crystal & space group & case & experimental value & functional & result \\
\hline
TlTe & Fm-3m, #225 & - & TlTe (I4/mcm): volume = 32.37 Å³/atom (diffraction) & r²SCAN+rVV10 & atomic volume 32 Å^3/atom \\
LiSi5C5 & P3m1 & - & - & r2SCAN meta-GGA & atomic volume 11 Å^3/atom \\
TiTaRe2 & R-3m & - & - & GGA-PBEsol & theoretical density 16.25 g/cm^3; energy relative to the most stable decomposition products 11 meV/atom; DOS at EF 0.49 per eV per atom \\
CdSbAs & I2_12_12_1, #24 & temperature: 900, bands: hse06, carriers: holes, doping: 19 & - & perturbation theory (r²SCAN) & electronic contribution to the dielectric constant as entered in AMSET 15.2 \\
CAsOF7 & P2_1/m, #11 & - & - & rev-vdW-DF2 & theoretical density 2.79 g/cm^3; energy relative to the most stable decomposition products 27 meV/atom \\
Cs2Hg2ZnSnSb4 & P3m1, #156 & - & - & Boltzmann equation in r²SCAN & fraction of the phonon thermal conductivity carried by interband tunneling at room temperature (r2SCAN BTE) 9.34 %; average relative linewidth ⟨Γ/ω⟩ at room temperature from the r2SCAN phonon Boltzmann equation 3.72 % \\
Li7MgCu4Ge3Si & P-42m, #111 & - & - & r²SCAN+rVV10 & theoretical density 4.59 g/cm^3; energy relative to the most stable decomposition products 12 meV/atom; energy of cohesion 3.22 eV/atom; DOS at EF 0.22 per eV per atom \\
NaHoF4 & C2/m, #12 & - & - & r²SCAN0 & theoretical density 5.67 g/cm^3 \\
MgZn7Pd2O10 & P-4m2, #115 & - & - & r2SCAN meta-GGA & G-modulus 38 GPa; E-modulus 104 GPa \\
Mg4NiO5 & R-3m & temperature: 300 & - & r²SCAN+U & Γ_4ph/Γ_total of heat-carrying phonons at room temperature (r2SCAN+U, BTE) 8.0 %; r2SCAN+U BTE phonon MFP at 50% thermal conductivity accumulation at room temperature 18.1 nm; Δκ_lat/κ_lat on full isotopic enrichment of every element (r2SCAN+U, 300 K) 9.1 % \\
FeTi6SbO16 & Pmmm, #47 & - & - & r²SCAN+U & atomic volume 11 Å^3/atom \\
TlCu2Se2 & I4/mmm, #139 & - & - & r2SCAN meta-GGA & net spin moment 0.0 μB per atom \\
Cu2ZnGeTe4 & Pc, #7 & temperature: 600, bands: hse06, carriers: holes, doping: 19 & - & phonons at Γ and the response to a field (r²SCAN) & ε_static as supplied to AMSET 14.8; effective phonon energy for polar optical scattering 22 meV \\
GaAl3Se6 & P1, #1 & - & - & r2SCAN meta-GGA & G-modulus 23 GPa; E-modulus 56 GPa \\
AgMgHgAlO4 & P2/m, #10 & - & - & HSE06 hybrid DFT & calculated smallest direct band-gap energy Eg,dir 2.64 eV; calculated fundamental gap including spin–orbit effects 2.19 eV \\
LaBiAl2O6 & R3, #146 & - & - & r²SCANh & net spin moment 0.0 μB per atom \\
Cu2MgSiTe4 & I-42m & - & - & r²SCAN+rVV10 & net spin moment 0.0 μB per atom \\
Cs4BeSb2 & R-3m, #166 & - & - & HSE06 hybrid DFT & calculated bandgap 1.7 eV \\
NbO2 & I4/mmm, #139 & - & - & r²SCAN+rVV10, from the Fermi surface & mean intraband plasma frequency 1.52 eV \\
MgAlNOF6 & Ima2, #46 & - & - & BSE on r²SCAN & X-ray linear dichroism (XLD) at the oxygen K edge 10.94 Mb; E_CBM − E_peak for the first O K-edge XANES peak (BSE) 7.3 eV \\
Ti2SeS & P-6m2, #187 & - & - & r2SCAN meta-GGA & theoretical density 5.39 g/cm^3; energy relative to the most stable decomposition products 11 meV/atom; energy of cohesion 5.17 eV/atom; DOS at EF 0.17 per eV per atom \\
LaRu2RhB2 & Cccm, #66 & - & - & r2SCAN meta-GGA & theoretical density 9.52 g/cm^3; energy relative to the most stable decomposition products 33 meV/atom; energy of cohesion 6.29 eV/atom; DOS at EF 0.51 per eV per atom \\
GdFe3Al2 & P6/mmm & - & - & r2SCAN meta-GGA & theoretical density 6.61 g/cm^3; energy relative to the most stable decomposition products 60 meV/atom; energy of cohesion 4.43 eV/atom; DOS at EF 0.45 per eV per atom \\
CsAcS2 & R-3m & (10-14) surface & - & r²SCAN+rVV10 & surface energy 0.5 J/m² \\